According to revTPSS, Pt8Ge3Si5 (space group Pm, no. 6) has a N(E) within ~0.4 eV of EF of 0.275 states/eV per atom.

At the PET-OMAD-S+D3(BJ) (machine-learned potential) level, a two-dimensional (2D) nanosheet of zirconium disulfide (ZrS2) (uniaxial ε = -1.5% along the shortest lattice translation) shows an E_strain of 1.991 meV/atom and a 2D uniaxial stress σ (positive in tension) of -1.147 N/m.

According to DFT-PBEsol, Pd3Ir (space group C2/c, no. 15) has a N(E) within ~0.2 eV of EF of 1.502 states/eV per atom.

According to DFT (r2SCAN), TiMoN2 (space group P-6m2, no. 187) (4 GPa) (remark: without LO-TO splitting) has a highest phonon wavenumber at q = 0 (without LO–TO splitting) of 588 1/cm.

According to HSE06@PBE, silver bromide (AgBr) (space group F-43m, no. 216) (+1% equibiaxial strain in (001)) has a computed direct band gap of 2.393 eV. Experiment gives unstrained AgBr (phase not stated) a smallest direct gap of 4.44 eV (4.2 K, exciton peak plus binding energy, optical absorption).

According to DFT-PBEsol, La2ScAlO6 (space group P4/mmm, no. 123) has an electron effective mass of 0.57 m_0.

At the MACE-MPA-0+D3(BJ) (machine-learned potential) level, magnesium tin nitride (MgSnN2) (space group P3m1, no. 156) ((0001) plane strained biaxially by -3%, remaining dimensions unchanged) shows a lowest q = 0 optical phonon frequency ν_opt (minus sign if imaginary) of 116.0 1/cm.

According to SevenNet-0 (machine-learned potential), Na3Cl2Br (space group I4/mmm, no. 139) (+1% equibiaxial strain in (110)) has an atomic volume of 25 Å³/atom.

According to DFT-PBEsol, Pb2ScTaO6 (space group P4/mmm) (remark: doubtful) has an orientationally averaged effective hole mass (harmonic average) of 0.471 m_0.

At the SevenNet-l3i5 (machine-learned potential) level, AuReO4 (space group I41/a, no. 88) (remark: without LO-TO splitting) shows a highest phonon wavenumber at q = 0 (without LO–TO splitting) of 898 1/cm.

At the DFT-PBE level, GdAgPb (space group P63/mmc, no. 194) shows an enthalpy of formation of -0.4 eV atom⁻¹.

At the DFT (LDA) level, a two-dimensional (2D) nanosheet of HfMoSe10 shows an average nearest-neighbor distance of 2.504 Å, a thickness d from the bottommost to the topmost atom of 4.695 Å, an a-axis lattice constant of 3.545 Å, a unit-cell parameter b of 12.16 Å and a mean distance d_avg of the 8 nearest atoms from the Mo site of 2.594 Å.

At the DFT-PBEsol level, YSc2GaN4 (space group I4/mmm, no. 139) (fixed YSc2InN4 cell) shows an average nearest-neighbor distance of 2.269 Å and a mean distance d_avg of the 6 nearest atoms from the Ga site of 2.282 Å.

At the PET-OMat-S (machine-learned potential) level, InGaAlP3 (space group P3m1) shows an enthalpy of formation of -0.4 eV atom⁻¹.

At the DFT-PBEsol level, CuCo (space group R-3m, no. 166) shows a theoretical density of 9.374 g/cm3, an average nearest-neighbor distance of 2.457 Å, an a-axis lattice constant of 2.457 Å, a c-axis length of 12.45 Å and a mean distance d_avg of the 12 nearest atoms from the Cu site of 2.485 Å.

According to DFT-PBEsol, GdYbAl2O6 (space group P-3m1) (at 10 GPa) (remark: 4f moments left out) has a largest local magnetic moment (spin contribution) of 6.761 μB.

According to PBE0, SnSi2GeO8 (space group P-1) has a computed energy band gap of 5.3 eV.

According to TASK, BeZnSe2 (space group I-42d, no. 122) has an orientationally averaged effective hole mass (harmonic average) of 0.387 m_0.

At the mBJ level, MgZnO2 (space group R-3m, no. 166) (+2% [1-100] uniaxial strain) shows a computed energy band gap of 4.4 eV. In the lab, Mg0.5Zn0.5O (alloy) shows a band gap of 4.5 eV (film).

At the DFT-PBEsol level, LaSb2 (space group Cmcm) (+1% biaxial strain in the (001) plane) shows an atomic volume of 29 Å³/atom.

At the Stillinger-Weber (force field) level, Zn3S2Se (space group P3m1) (P3m1 order with 17% unlike pairs) shows a relative energy taking the P3m1 atomic ordering with 33% unlike-species pairs as zero of -1.262 meV/atom.

At the DFT-PBE level, Ti2PbSi (space group Pmn21, no. 31) (fixed Zr2PbSi cell) shows an average nearest-neighbor distance of 2.672 Å and an average distance from the Ti site to its first coordination shell of 2.790 Å.

At the MEAM (force field) level, wurtzite AlN (space group P63mc) (+2% uniaxial strain along [0001]) shows a lowest q = 0 optical phonon frequency ν_opt (minus sign if imaginary) of 179.0 1/cm.

According to DFT (LDA), RuNi (space group P4/mmm, no. 123) (+3% [100] uniaxial strain) has a N(E) within ~0.2 eV of EF of 1.326 states/eV per atom, a ⟨vF⟩ of 3.890 10⁵ m/s, an E_strain of 8.066 meV/atom and a uniaxial stress σ (positive in tension) of 7.396 GPa.

According to TPSS, silicon-II has a N(E) within ~0.2 eV of EF of 0.352 states/eV per atom and a ⟨vF⟩ of 12.57 10⁵ m/s.

According to DFT-PBEsol, HfZrO4 (space group I-4m2) has an atomic volume of 14 Å³/atom.

At the HSE06@PBE level, a two-dimensional (2D) nanosheet of Sb2SeTe2 (biaxially strained in plane by +2.4%) shows a computed energy band gap of 1.0 eV.

According to PET-MAD-S 1.6 (machine-learned potential), HfZr4CN4 (space group R3m) (-3% biaxial strain in the (0001) plane) has an E_strain of 28.75 meV/atom and an average in-plane stress (σxx + σyy)/2 (tensile > 0) of -12.93 GPa.

At the PET-MAD-S 1.6+D3(BJ) (machine-learned potential) level, CdI2-type magnesium bromide (-1% equibiaxial strain in (0001)) shows a lowest q = 0 optical phonon frequency ν_opt (minus sign if imaginary) of 97.80 1/cm.

At the MACE-MPA-0 (machine-learned potential) level, wurtzite germanium carbide (space group P63mc, no. 186) shows an atomic volume of 12 Å³/atom.

At the DFT-PBE level, beta′-AgZn (space group Pm-3m) (+2% biaxial strain in the (001) plane) shows an atomic volume of 16 Å³/atom. Measurements on unstrained AgZn (Pm-3m) find a volume of 15.72 Å³/atom (diffraction).

At the MACE-MPA-0 (machine-learned potential) level, Sr2MgReS6 (space group Fm-3m, no. 225) shows an enthalpy of formation of -1.0 eV atom⁻¹.